## RbPF$_6$ in Cmc2$_1$, #36
r2SCAN results
net magnetization: 0.0 μB per atom

## ZnS$_2$O$_7$ in P2$_1$, #4, gap: HSE06, wavelength: 589, thickness: 500
an independent-particle absorption spectrum (r2SCAN, shifted to HSE06's gap) results
calculated blueshift of the optical absorption onset from the electronic band gap: 0.94 eV
real part of the complex refractive index at 589 nm: 1.61
birefringence Δn at 589 nm: 0.012

## La2Eu2C2Cl5 in Immm
r2SCAN+rVV10 results
remark: the magnetic order is undecided
maximum local magnetic moment: 6.62 Bohr magnetons
magnetisation μ$_{0M}$: 0.58 T
abs(P(E$_F$)): 56 %
min(E$_{non}$-FM) − E$_{FM}$: 1 meV per magnetic atom

## hexagonal Laves phase GdRe$_2$
r2SCAN results
crystallographic density D$_x$: 15.63 g/cm³
energy relative to competing phases: -110 meV atom⁻¹
crystal binding energy relative to isolated atoms: 6.49 eV per atom
electronic DOS g(E$_F$): 0.78 per eV per atom

## FeMoCl6 in R3
r2SCAN+U+rVV10 results
volume: 22 A^3/atom

## VOCl in Pmmn, #59
r2SCAN results
formation energy from the elements: -2.2 eV per atom
expt.: formation enthalpy = -607 kJ/mol (298.15 K)

## Tl$_2$InBr$_3$ in Cmcm, #63
r2SCAN+rVV10 results
crystallographic density D$_x$: 6.53 g/cm³
energy relative to competing phases: 12 meV atom⁻¹
crystal binding energy relative to isolated atoms: 2.84 eV per atom

## LuOI in R$\bar{3}$m, #166
HSE06 results
formation energy from the elements: -2.7 eV per atom

## Pb$_2$CdF$_6$ in P$\bar{6}$2m, #189
HSE06 results
calculated bandgap: 4.1 eV

## Gd$_2$AlGe$_6$ in C2/m, #12
r2SCAN results
maximum local magnetic moment: 7.08 Bohr magnetons
magnetisation μ$_{0M}$: 0.00 T
abs(P(E$_F$)): 0.0 %

## KPO$_3$ in R3m, #160
r2SCAN results
formation energy from the elements: -2.4 eV per atom
expt.: KPO3 (monoclinic, P21/c): formation enthalpy = -2.583 eV/atom

## HfZrIrGe in Pmmn, #59
PBE results
calculated bandgap: 0.0 eV

## Na$_4$Ti$_3$O$_8$ in F222, #22
r2SCAN results
net magnetization: 0.0 μB per atom

## ordered InSb$_{0.5}$As$_{0.5}$ in P$\bar{4}$m2, #115
r2SCAN results
crystallographic density D$_x$: 5.57 g/cm³
energy relative to competing phases: 25 meV atom⁻¹
crystal binding energy relative to isolated atoms: 2.85 eV per atom
electronic DOS g(E$_F$): 0.00 per eV per atom

## LiAgBa2Br6 in C2/m
BEEF-vdW results
crystallographic density D$_x$: 4.55 g/cm³

## ZrGe$_2$ in Cmcm, #63
r2SCAN results
formation energy from the elements: -0.6 eV per atom

## skippenite (Bi$_2$TeSe$_2$) in R$\bar{3}$m, #166
r2SCAN+rVV10 results
formation energy from the elements: -0.3 eV per atom
expt.: formation enthalpy = -128 kJ/mol

## PbTcO$_3$ in Imma, #74
r2SCAN results
crystallographic density D$_x$: 9.29 g/cm³
crystal binding energy relative to isolated atoms: 5.02 eV per atom

## Ba$_3$(AsO$_4$)$_2$ in R$\bar{3}$m, #166
HSE06 results
calculated lowest direct bandgap: 6.49 eV

## GeF$_2$ in Pnma, #62
HSE06 results
calculated lowest direct bandgap: 5.64 eV

## monoclinic KAuCl₃ in C2/m
an optimally tuned hybrid with spin-orbit coupling results
calculated bandgap: 1.8 eV

## PaUPt2 in F-43m
r2SCAN results
maximum local magnetic moment: 2.03 Bohr magnetons
magnetisation μ$_{0M}$: 0.46 T
abs(P(E$_F$)): 96 %
min(E$_{non}$-FM) − E$_{FM}$: 21 meV per magnetic atom

## Sr$_2$LuTaO$_6$ in I4/m, #87
r2SCAN results
volume: 14 A^3/atom

## SrSO$_4$ in P2$_1$/c, #14
r2SCAN results
volume: 13 A^3/atom
expt.: SrSO4 (Pnma): volume = 12.78 Å³/atom (diffraction)